Computed values

InAl4GaN6 (#156) by PET-OMat-S (machine-learned potential) => shear modulus (Hill average) 105.1 GPa, Young's modulus (Hill average) 261.8 GPa, elastic constant C11 319.1 GPa, elastic constant C12 110.2 GPa, elastic constant C13 82.39 GPa, elastic constant C33 354.5 GPa
TiAu2 (#139), ε_biax = -0.8% in the (001) plane by DFT (PBE) => density of states within about 0.2 eV of the Fermi level 0.562 states/eV per atom, mean Fermi velocity 2.354 10⁵ m/s, spin polarisation near the Fermi level 38.02 %, largest spin moment on one atom 0.286 μB
Ta2AlC MAX phase by WC (remark: doubtful: it includes the strain energy of another functional's geometry) => formation energy -0.58 eV/atom
rock-salt ScN (Fm-3m), on the lattice of HfN by PW91 (remark: without LO-TO splitting) => highest zone-center phonon frequency 267 cm-1; vs observed: ScN (Fm-3m): highest zone-centre phonon 340.7 cm⁻¹ (film, spectroscopic ellipsometry)
Li6CdIn5 (P3m1), -0.8% biaxial strain in the (0001) plane by DFT (PBEsol) (remark: doubtful) => density of states within about 0.4 eV of the Fermi level 0.142 states/eV per atom
zinc-blende CdS by HSE06@PBE => calculated band gap 2.03 eV; vs observed: band gap 2.5 eV (cubic, 298 K)
InAl2N3 (#156), -3% uniaxial strain parallel to [1-100] by HSE06@PBE => calculated smallest direct gap 1.466 eV
ScBiO3 (R32) by r2SCAN meta-GGA => mean electron effective mass 2.84 m_e
PtNiSi (#119) by MACE-MPA-0 (machine-learned potential) => lowest optical phonon at the zone centre (negative if imaginary) 179.8 cm⁻¹
Ir11Ni (#187) by DFT (PBEsol) => density of states within about 0.4 eV of the Fermi level 1.223 states/eV per atom
WMoSi4 (#123), -1% uniaxial strain parallel to [110] by DFT (PBE) => density of states within about 0.2 eV of the Fermi level 0.086 states/eV per atom
FePtPd3Ni3 (#115), shear strain of +2.25% between the [001] and [100] directions by DFT-LDA => net magnetic moment 0.79 μB/atom
MnGeO3 (R3c) by MACE-MPA-0 (machine-learned potential) => bulk modulus 151 GPa
TiNbGe2 (R-3m) by WC => density of states within about 0.2 eV of the Fermi level 0.631 states/eV per atom, mean Fermi velocity 3.454 10⁵ m/s
KNaSbNbO6 (F-43m), -1.5% biaxial strain in the (110) plane by DFT (PBE) => density 4.967 g/cm³, mean distance to the nearest neighbour 2.136 Å, shortest distance from O to its first shell of neighbours 1.960 Å, longest distance from O to its first shell of neighbours 1.995 Å, strain normal to the (110) plane 0.982 %
MnFe2 (#67), ε_biax = +1.6% in the (100) plane by MEAM (force field) => energy relative to the unstrained cell 3.623 meV/atom, mean in-plane stress, positive in tension 3.023 GPa